First-principles data

Crystal	Symmetry	System	expt.	Method	Remark	Highest Γ-point phonon frequency [cm⁻¹]
InSc2YN4	I4/mmm	+2.25% uniaxial strain along [100]	-	PET-MAD-S 1.6 (machine-learned potential)	without LO-TO splitting	548
rock-salt ZrC	Fm-3m	-	zone-centre TO phonon = 13 THz (zone-centre optical mode, TO and LO not distinguished)	r²SCAN	without LO-TO splitting	403
Sn2GeSiO8	Pm	-	-	PBEsol	without LO-TO splitting	836
BiSnCa6N2	Fm-3m	-	-	r²SCAN	without LO-TO splitting	397
BN	P-6m2	+4.5% biaxial strain in the (0001) plane	unstrained BN (hexagonal, AA' stacking, P63/mmc): highest zone-centre phonon = 1366 cm⁻¹ (Raman spectroscopy)	rev-vdW-DF2	without LO-TO splitting	1113
graphite (C)	P63/mmc	+3% biaxial strain in the (0001) plane, other dimensions held	unstrained C (hexagonal graphite, P63/mmc): highest zone-centre phonon = 1588 cm⁻¹ (298 K, E1u mode, infrared-active, infrared reflectance)	GFN1-xTB (tight binding)	without LO-TO splitting	1247
YScSi2O7	C2	-	-	r²SCAN	without LO-TO splitting	1066
HfSi5N8	Pm	-	-	MACE-MPA-0 (machine-learned potential)	without LO-TO splitting	985